Formula & Space group & System & Theory & Remark & Result & observed \\
\hline
Ge1 Hf1 Ti1 & P-62m & - & rVV10 & doubtful: it includes the strain energy of another functional's geometry & E$_f$ -0.6 eV atom⁻¹ & - \\
Ag5 Cl5 Hg4 P8 & C2/m & point defect V$_{\mathrm{Ag}}^{0}$ (3-fold site), 44-atom supercell & B1WC & doubtful: the k-mesh, or the interpolation on it, may be too coarse & net spin magnetization integrated over the cell 1 Bohr magnetons; largest atomic spin magnetic moment 0.091 Bohr magnetons & - \\
digallium pentatelluride (Ga$_2$Te$_5$) & I4/m & - & MN15 & - & calculated widest band gap in the vicinity of the Fermi level 2.924 eV; calculated energy of the lowest unoccupied state relative to the highest occupied state 2.924 eV & Ga2Te5 (I4/m): smallest direct gap = 1.36 eV (film, optical absorption corrected for scattering) \\
Hf1 Pd2 Pt1(100) & I4/mmm & 4.0 Å slab & HSE12s & - & E$_{vac}$ − E$_F$ 4.4 eV & - \\